ZrPt7Si8 in No. 6 / r2SCAN / formation energy per atom: -0.65 eV per atom
wurtzite gallium antimonide in No. 186 / PBE / crystallographic density Dx: 5.296 g/cm3 / average nearest-neighbor distance: 2.688 angstrom / cell length a: 4.381 angstrom / lattice parameter c: 7.224 angstrom / ⟨d⟩ from the Sb site to its 4 NNs: 2.692 angstrom [experimental value: GaSb (F-43m): density = 5.613 g/cm³ (300 K)]
KNaNiF4 in Fmm2, -2% biaxial strain in the (110) plane / r2SCAN / cell length a: 5.461 angstrom / b: 5.675 angstrom / lattice parameter c: 12.15 angstrom / crystallographic density Dx: 3.470 g/cm3 / average nearest-neighbor distance: 2.077 angstrom / shortest K–X distance (X in the first shell): 2.398 angstrom
K5PS4Cl2 in No. 38 / TPSS / hole conductivity effective mass (directional harmonic mean): 2.670 m0
Hf4Sn2SiGeO16 in Pmmm, -1% uniaxial strain along [010] / PBE / cell volume per atom: 11.7 Å³/atom
NaLaHf2O6 in No. 123 / r2SCAN / theoretical electronic band gap: 4.14 eV
Ga2AlNP2 in No. 44 / PBE / cell volume per atom: 17.2 Å³/atom
SnSi2O6 in C2, on the lattice of Si2GeO6 / PBE / average electron effective mass: 0.56 m0
TaVSn2S6TeSe in No. 156, (0001) in-plane biaxial strain of +2.4%, no out-of-plane cell relaxation / r2SCAN / near-Fermi-level density of states (DOS, window half-width ≈ 0.4 eV): 0.326 states/eV per atom / spin polarisation in the vicinity of the Fermi level: 42.41 % / largest single-site spin moment (m_max): 1.467 μB
Li2AuGe in No. 216, -0.8% axial strain in the [001] direction / PBE / cell volume per atom: 15.4 Å³/atom [experimental value: unstrained Li2AuGe (F-43m): volume = 14.68 Å³/atom (diffraction)]
L10 VIr in P4/mmm, +1.5% biaxial strain in the (001) plane / PBE (remark: doubtful) / strain energy: 7.107 meV per atom
La3ScO6 in No. 148, -1.5% (11-20) biaxial strain / PBE / cell volume per atom: 16.5 Å³/atom
As2SeTe2 in R3m / MS2 (remark: doubtful: the gap is so narrow that the bands may be inverted) / average electron effective mass: 0.06 m0
TaNbC2 in No. 174 / LDA (VWN) / near-Fermi-level density of states (DOS, window half-width ≈ 0.4 eV): 0.546 states/eV per atom
CdNiCl4 in No. 12 / rVV10 / cell length a: 11.58 angstrom / b: 3.670 angstrom / lattice parameter c: 6.489 angstrom / crystallographic density Dx: 3.844 g/cm3 / average nearest-neighbor distance: 2.480 angstrom / conventional-cell β: 101.3 deg
TaMoSe2S2, 2D form / PBEsol (remark: doubtful) / E_vac − EF: 5.61 eV
CdZnSi2O6 in No. 146 / PBEsol / theoretical electronic band gap: 3.00 eV
AuCu2 in No. 164, -3% axial strain in the [0001] direction / revPBE / cell volume per atom: 14.6 Å³/atom
PtZrS4, 2D form, lattice parameters set to HfZrS4 values / PBEsol / theoretical smallest valence-to-conduction band gap at the same k-point: 1.276 eV
akimotoite (magnesium metasilicate) / WC / theoretical smallest valence-to-conduction band gap at the same k-point: 6.489 eV [experimental value: MgSiO3 (enstatite, Pbca): band gap = 8.8 eV (300 K, normal-incidence specular reflectance)]
Ba3TaTi2O9 in P4/mmm, at 9 GPa / r2SCAN / near-Fermi-level density of states (DOS, window half-width ≈ 0.4 eV): 0.181 states/eV per atom
NbAl5 in P6322, +1.6% uniaxial strain along [0001] / PBE / strain energy: 1.471 meV per atom / uniaxial stress (+ tensile, − compressive): 2.142 GPa
CuGaCr2Se6 in No. 146, +1% axial strain in the [0001] direction / r2SCAN / near-Fermi-level density of states (DOS, window half-width ≈ 0.2 eV): 0.341 states/eV per atom / spin polarisation in the vicinity of the Fermi level: 51.05 % / largest single-site spin moment (m_max): 2.882 μB
tetragonal silver indium sulfide / r2SCAN / crystallographic density Dx: 4.842 g/cm3 / average nearest-neighbor distance: 2.500 angstrom / cell length a: 5.892 angstrom / lattice parameter c: 11.33 angstrom / ⟨d⟩ from the In site to its 4 NNs: 2.480 angstrom [experimental value: density = 4.97 g/cm³ (chalcopyrite), a = 5.82 Å (chalcopyrite, 300 K)]